First-principles data

r2SCAN predicts that the (100) face of CNTi4 in I-4m2, No. 119 (6.2 Å film) has a calculated energy gap of 0.00 eV.
HSE06@PBE gives chalcopyrite CdSnP2 in I-42d a calculated energy gap of 1.05 eV. Experiment gives CdSnP2 (I-42d) a band gap of 1.17 eV (chalcopyrite, direct, lowest interband transition A).
r²SCAN+D4 predicts that the (110) surface of LaOBiTe2 in P4/nmm (6.4 Å film) has a calculated energy gap of 0.00 eV.
PBEsol gives Pb6S3Se2Te in C2/m, No. 12 a calculated energy gap of 0.23 eV.
HSE06 predicts that the (001) face of GeO4Ti in I41/a, No. 88 (10.2 Å film) has a calculated energy gap of 4.14 eV.
PBEsol gives SnO2 in P6422 a calculated energy gap of 1.96 eV. Experimentally, SnO2 (P42/mnm) has a band gap of 3.7 eV (n-type).
AM05 predicts that Br12Cs3Pb4Tl in Pm, No. 6 has a calculated energy gap of 2.78 eV.
optB86b-vdW gives a freestanding sheet of beta-gallium monoselenide (2 layers) a calculated energy gap of 1.53 eV. As measured, GaSe (P63/mmc) has a band gap of 2.3 eV (film, 3 layers, 77 K, scanning tunnelling spectroscopy).
PBE gives the (10-10) face of Al2CdPt in P-3m1, No. 164 (10.7 Å film) a calculated energy gap of 0.00 eV.
AM05 gives ordered InP0.5As0.5 in P-4m2, No. 115 a calculated energy gap of 0.00 eV.
PBEsol gives ordered MgS0.5Se0.5 in P-4m2, No. 115 a calculated energy gap of 2.71 eV.
r2SCAN predicts that the (010) face of Ge2NiPt in Pmn21, No. 31 (11.2 Å film) has a calculated energy gap of 0.00 eV.
vdW-DF-C09 predicts that Al5As2GaPSb3 in Pm, No. 6 has a calculated energy gap of 0.53 eV.
HSE06@PBE predicts that the (111) surface of antifluorite Rb2S in Fm-3m (9.0 Å film) has a calculated energy gap of 2.63 eV.
LDA predicts that InAg3O2 in R-3m has a calculated energy gap of 0.00 eV.
PBEsol predicts that WMoNi4 in C2/m has a calculated energy gap of 0.00 eV.
PBE+D3 gives the (100) face of ordered Sn0.5Ge0.5O2 in Cmmm, No. 65 (6.5 Å film) a calculated energy gap of 1.20 eV.
PBE+D3(BJ) predicts that a freestanding sheet of GeSb4SnTe8 in Cm, No. 8 (1 layer) has a calculated energy gap of 0.24 eV.
PBEsol predicts that the (100) face of P2Ru2Y in I4/mmm, No. 139 (10.0 Å film) has a calculated energy gap of 0.00 eV.
HSE06@PBE gives Li2O (dilithium oxide) in Fm-3m, No. 225 a calculated energy gap of 6.68 eV. In experiments on it, the band gap is 8.0 eV.
HSE06@PBE predicts that a freestanding sheet of Sb2Se3 (diantimony triselenide) in Pnma, No. 62 (2 layers) has a calculated energy gap of 1.20 eV. In the lab, bulk Sb2Se3 (orthorhombic, Pnma) shows a band gap of 1.2 eV (0 K, approximate).
r²SCAN+rVV10 predicts that PbSSeSn in R3m, No. 160 has a calculated energy gap of 0.22 eV.
RPBE predicts that the (111) face of Mg2Si (dimagnesium silicide) in Fm-3m, No. 225 (11.0 Å film) has a calculated energy gap of 0.59 eV. In the lab, bulk Mg2Si (cubic, Fm-3m) shows a band gap of 0.77 eV.
r2SCAN gives the (11-20) face of MoP3TaW in P3m1, No. 156 (9.7 Å film) a calculated energy gap of 0.00 eV.